Calculated properties

| Compound | Symmetry | Case | experimental value | Method | Remark | Result |
|---|---|---|---|---|---|---|
| W(N3)6 | P-3 | - | - | HSE06+D3 | - | calculated E_g (direct) 2.85 eV; calculated E_gap with SO coupling 2.78 eV; theoretical density 2.52 g cm⁻³; decomposition energy ΔE_d (compound minus competing phases) 772 meV per atom |
| delafossite CuFeO₂ | - | - | - | HSE06 | - | calculated E_g (direct) 2.11 eV |
| O9 Re2 Sm3 | P1̄ | - | - | r2SCAN | - | ΔE_f -2.87 eV/atom |
| Be7 Ge8 P16 Si1 | P4̄ | - | - | r2SCANh | - | theoretical density 3.45 g cm⁻³ |
| sulvanite Cu3NbTe4 | P-43m | - | - | r2SCAN+rVV10 | - | theoretical density 6.40 g cm⁻³; decomposition energy ΔE_d (compound minus competing phases) -77 meV per atom; cohesion energy 3.98 eV/atom |
| O6 Ru2 Ta1 | P4₂/mnm | neutral O vacancy (VO), O-rich | - | r2SCAN | - | formation enthalpy 4.22 eV |
| Mg5RhPd5Pb | I-4m2 | - | - | r2SCAN | - | theoretical density 8.26 g cm⁻³; decomposition energy ΔE_d (compound minus competing phases) 23 meV per atom; cohesion energy 3.71 eV/atom; density of states at the Fermi level 0.35 per eV per atom |
| HfSnO3 | P21/c | (100) surface | - | r2SCAN | - | surface energy σ 0.11 J/m^2 |
| As1 Ba2 Li2 P1 | Pmmn | - | - | HSE06 | - | total magnetic moment per atom 0.00 μB per atom |
| Al1 B4 Cr4(001) | Immm | - | - | RPBE | - | H adsorption energy (RPBE) -0.51 eV; S adsorption energy (RPBE) -2.33 eV; ΔE_H* − ΔE_S* (RPBE) 1.82 eV |
| Ca6 O8 Si1 | Fm3̄m | - | - | r2SCAN | - | theoretical density 3.25 g cm⁻³; cohesion energy 5.77 eV/atom |
| Cu3 Mg1(011̄8) | R3m | - | - | r2SCAN | - | surface energy σ 1.43 J/m^2 |
| Au3 N6 Ti8 | R3̄m | - | - | r2SCAN | - | total magnetic moment per atom 0.00 μB per atom |
| C2 Mg1 Si2 | R3̄m | - | - | r2SCAN | - | total magnetic moment per atom 0.00 μB per atom |
| Be7 Co4 Si1 Ti3(011̄5) | R3̄m | - | - | r2SCAN | - | surface energy σ 2.36 J/m^2 |
| Ge1 Ta1(110) | P2₁3 | - | - | the study of adsorption in HSE06+D4 (starting from r2SCAN's structures) | - | hydrogen adsorption energy E_ads at the HSE06-D4 level -1.07 eV; chlorine adsorption energy E_ads at the HSE06-D4 level -2.31 eV; HSE06-D4 adsorption energy of H relative to that of Cl 1.24 eV |
| Be2 Mg3 Mo2 N6 | P3̄m1 | start: r²SCAN | - | GW (G₀W₀@r2SCAN) | - | calculated bandgap 1.43 eV |
| Mn3Ge5 | P-4n2 | - | - | r2SCAN | - | volume 15.1 A^3/atom |
| Hg2TaF6 | P-31c | - | - | r2SCAN+rVV10 | - | calculated bandgap 0.00 eV |
| Fe3 Sb1 | P6₃/mmc | - | - | r2SCAN | - | volume 14.4 A^3/atom |
| Y₂Zr₂O₇ pyrochlore(111) | - | - | - | r2SCAN | may be polar | surface energy σ 1.47 J/m^2 |
| C1 Ca3 O5 | Pnma | - | - | r2SCAN | - | K_0 110 GPa |
| Cs1 K1 Mo3 O10 | Pnma | - | Cs1 K1 Mo3 O10 (P-1): volume 16.22 Å³/atom (293 K, diffraction) | r2SCAN+U+rVV10 | - | volume 16.0 A^3/atom |
| Al4 As2 Cs1 Os6 Ru4 Ti4 | I4/mmm | - | - | r2SCAN | - | volume 16.8 A^3/atom |